Computed values

Q: What does LAK give for Ni3PtSi4 (Pm) ((001) plane strained biaxially by +1.5%, remaining dimensions unchanged)?
A: The density of states within about 0.2 eV of the Fermi energy is 0.251 states/eV per atom.

Q: What does GGA-PBEsol give for rock-salt hafnium nitride (Fm-3m)?
A: The density of states within about 0.2 eV of the Fermi energy is 0.299 states/eV per atom, the Fermi velocity averaged over the Fermi surface is 11.08 10⁵ m/s, the Hill shear modulus is 168.9 GPa, the Young's modulus E in the Hill approximation is 425.2 GPa, the total-energy difference E − E_P63/mmc is -30.95 meV atom⁻¹ and the VRH Poisson's ratio is 0.259.
When it is measured, the shear modulus is 141 GPa (isotropic average), the Young's modulus is 420 GPa (ceramic, 298 K, stoichiometric, porosity unknown) and the Poisson's ratio is 0.28 (sound velocity).

Q: What does GGA-PBE give for HfMoN2 (P-3m1) (-1.5% biaxial strain in the (0001) plane) (remark: doubtful)?
A: The density of states within about 0.2 eV of the Fermi energy is 0.255 states/eV per atom and the Fermi velocity averaged over the Fermi surface is 3.584 10⁵ m/s.

Task: estimate the DFT-LDA result for B2CoFe (Amm2).
Answer: density of states within about 0.2 eV of the Fermi energy 0.668 states/eV per atom, Fermi velocity averaged over the Fermi surface 2.018 10⁵ m/s, spin polarisation near the Fermi level -34.37 % and maximum spin magnetic moment on a single atom 0.838 Bohr magnetons

Task: estimate the GGA-PBEsol result for BrK4P (R-3m) (lattice parameters set to K4PCl values) (remark: doubtful).
Answer: density of states within about 0.2 eV of the Fermi energy 0.107 states/eV per atom

Task: estimate the r2SCAN meta-GGA result for hexagonal palladium silicide ((0001) plane strained biaxially by -3%, remaining dimensions unchanged).
Answer: density of states within about 0.2 eV of the Fermi energy 0.196 states/eV per atom, energy difference ΔE with respect to the unstrained lattice 38.18 meV atom⁻¹ and mean biaxial stress (tension positive) -15.69 GPa

Task: estimate the WC result for Ti4SiPd (P-6m2).
Answer: density of states within about 0.2 eV of the Fermi energy 0.936 states/eV per atom

Q: What does GGA-PBEsol give for SnCdSe2 (P4/mmm)?
A: The density of states within about 0.2 eV of the Fermi energy is 0.202 states/eV per atom and the Fermi velocity averaged over the Fermi surface is 7.329 10⁵ m/s.

Task: estimate the DFT-LDA result for IrLaP (I41md).
Answer: density of states within about 0.2 eV of the Fermi energy 0.637 states/eV per atom

Task: estimate the GGA-PBE result for IrO6Sr2Ti (I4/m).
Answer: density of states within about 0.2 eV of the Fermi energy 0.463 states/eV per atom

Task: estimate the AM05 result for CaCrO6Y2 (R-3) ((0001) plane strained biaxially by -3%, remaining dimensions unchanged).
Answer: density of states within about 0.2 eV of the Fermi energy 0.548 states/eV per atom, spin polarisation near the Fermi level 100 % and maximum spin magnetic moment on a single atom 1.878 Bohr magnetons

Task: estimate the LAK result for Pt6GeSi2 (P31m).
Answer: density of states within about 0.2 eV of the Fermi energy 0.171 states/eV per atom

Task: estimate the GGA-PBEsol result for NbMoN2 (P-3m1) (at 15 GPa).
Answer: density of states within about 0.2 eV of the Fermi energy 0.333 states/eV per atom

Q: What does BLYP give for GeSiW (Fdd2)?
A: The density of states within about 0.2 eV of the Fermi energy is 0.419 states/eV per atom.

Task: estimate the GGA-PBE result for TiNbO4 (I-4m2) (+1.12% shear strain between [100] and [001]).
Answer: density of states within about 0.2 eV of the Fermi energy 0.567 states/eV per atom, spin polarisation near the Fermi level 60.20 %, maximum spin magnetic moment on a single atom 0.417 Bohr magnetons, energy difference ΔE with respect to the unstrained lattice 0.114 meV atom⁻¹ and shear component of the stress tensor 0.269 GPa

Q: What does WC give for an isolated sheet of Hf2Se6V?
A: The density of states within about 0.2 eV of the Fermi energy is 0.502 states/eV per atom, the spin polarisation near the Fermi level is 81.61 % and the maximum spin magnetic moment on a single atom is 1.141 Bohr magnetons.

Task: estimate the GGA-PBE result for Ba2BiNbO6 (P4/mmm) (lattice parameters set to Pb2BiNbO6 values).
Answer: density of states within about 0.2 eV of the Fermi energy 0.118 states/eV per atom

Q: What does GGA-PBE give for SeO2 (selenium dioxide) (P42/mnm) (remark: doubtful)?
A: The density of states within about 0.2 eV of the Fermi energy is 0.029 states/eV per atom.

Q: What does r2SCAN+D3(BJ) give for ordered In0.5Ga0.5Bi (R3m)?
A: The density of states within about 0.2 eV of the Fermi energy is 0.105 states/eV per atom.

Task: estimate the r2SCAN meta-GGA result for CuFe6Pt (P4/mmm) (lattice parameters set to Fe6PtAu values).
Answer: density of states within about 0.2 eV of the Fermi energy 0.887 states/eV per atom, spin polarisation near the Fermi level -70.70 % and maximum spin magnetic moment on a single atom 3.108 Bohr magnetons

Task: estimate the GGA-PBEsol result for ZrWN2 (P-6m2).
Answer: density of states within about 0.2 eV of the Fermi energy 0.227 states/eV per atom and Fermi velocity averaged over the Fermi surface 2.881 10⁵ m/s

Task: estimate the GGA-PBE result for ordered Ni2In1.5Al1.5 (P2/m).
Answer: density of states within about 0.2 eV of the Fermi energy 0.316 states/eV per atom

Q: What does DFT-LDA give for AlCuPt (F-43m)?
A: The density of states within about 0.2 eV of the Fermi energy is 0.388 states/eV per atom and the Fermi velocity averaged over the Fermi surface is 9.326 10⁵ m/s.

Task: estimate the PBEsol+SOC result for SbTe3 (R3m).
Answer: density of states within about 0.2 eV of the Fermi energy 0.587 states/eV per atom and Fermi velocity averaged over the Fermi surface 7.028 10⁵ m/s